crystal, space group, system, measured, method, cell volume per atom [A^3/atom]
α-LiAlO2, #166, -, LiAlO2 (P41212): volume = 10.52 Å³/atom (diffraction), PBE+D3, 8.1
Ca2TiGeN4, I-4, -2% uniaxial strain along [100], -, DFT-PBEsol, 13.7
SnOSe, #198, -, -, DFT-r2SCAN, 17.2
GePbCSn, #156, +1.5% biaxial strain parallel to (0001), -, DFT-PBEsol, 23.7